SnPdBa [P2$_{1}$/c]
functional: r²SCAN
formation energy: -0.83 eV/atom

CrVO$_{4}$ (chromium(III) vanadate) [Cc], transition: Curie
functional: r²SCAN+U fit to orders, Monte Carlo
Curie temperature by the fit to orders: 66 K

HC(NH$_{2}$)$_{2}$FeS$_{2}$ [P$\bar{1}$]
functional: r²SCAN+rVV10
net magnetic moment: 0.00 μB/atom

RuMn$_{3}$Si [R3m]
functional: r²SCAN
shear modulus: 38 GPa
Young's modulus: 104 GPa

Cu$_{2}$TaBaAs$_{3}$ [Pnma]
functional: r²SCAN
calculated band gap: 0.00 eV

Ru$_{3}$O$_{8}$ [P2$_{1}$/c]
functional: r²SCAN
volume: 11.6 Å³/atom

Cr2Co4P3 [P-6]
functional: r²SCAN
remark: the magnetic order is undecided
net magnetic moment: 0.31 μB/atom

LaFeGeH [P4/nmm]
functional: PBEsol
bulk modulus: 89 GPa

Be$_{7}$Mg$_{5}$As$_{8}$ [P2$_{1}$/m]
functional: r²SCAN+rVV10
shear modulus: 47 GPa
Young's modulus: 117 GPa

Al2VO4 [Pma2]
functional: r²SCAN+U
volume: 9.6 Å³/atom

RuFe$_{5}$La$_{4}$ [C2/m]
functional: r²SCAN
volume: 21.4 Å³/atom

Co$_{4}$MnSi$_{3}$ [P4/mmm]
functional: r²SCAN
shear modulus: 122 GPa
Young's modulus: 313 GPa

FeAl (iron monoaluminide) [P4/mmm]
functional: r²SCAN+rVV10
largest atomic moment: 2.23 μB
magnetisation: 0.00 T
size of the spin polarisation at Fermi level: 0.00 %
lead of parallel spins over the best other order: -165.5 meV per magnetic atom
expt.: FeAl (Pm-3m): ordered moment = 0 μB (for Fe)

AuF$_{3}$ (auric fluoride) [P6$_{1}$22], NM calculation
functional: r²SCAN+rVV10
density: 7.11 g/cm³
cohesive energy: 2.77 eV/atom
expt.: AuF3 (P6122): density = 6.75 g/cm³ (293 K)

BeY$_{2}$SrO$_{5}$ [Pnma], NM calculation
functional: r²SCAN
volume: 12.3 Å³/atom

Zn2RhO4 [Imma], (101) surface
functional: r²SCAN
surface energy: 1.14 J/m2